Simulation summary

orthorhombic tridymite (silica) (#20), -0.75% equibiaxial strain in (001)
functional: GGA-PBEsol
remark: without LO-TO splitting
highest zone-center phonon frequency: 1240 cm⁻¹
experimental value: unstrained SiO2 (rutile (stishovite), P42/mnm): highest zone-centre phonon = 967 cm⁻¹ (Raman scattering)

AlSc3YN5 (#160)
functional: MACE-MPA-0+D3(BJ) (machine-learned potential)
bulk modulus: 205 GPa

TiZrSr2O6 (#53)
functional: optB86b-vdW
remark: doubtful
hole mass (harmonic mean over directions): 8.751 m_e

half-Heusler zirconium nickel tin
functional: PET-OMat-S+D3(BJ) (machine-learned potential)
volume: 18.6 Å³ per atom
experimental value: volume = 18.91 Å³/atom (diffraction)

Pt2SnS3Se3 (#156)
functional: r2SCAN+D3(BJ)
computed band gap: 0.70 eV

spinel magnesium gallate
functional: GGA-PBE
volume: 10.8 Å³ per atom

copper scandium oxide (#123)
functional: GGA-PBEsol
volume: 10.2 Å³ per atom
experimental value: CuScO2 (P63/mmc): volume = 12.77 Å³/atom (100 K, diffraction)

Pb3Sn3C4Ge2 (#156)
functional: PET-OMAD-S (machine-learned potential)
remark: doubtful: it includes the strain energy of another functional's geometry
formation energy: 0.98 eV per atom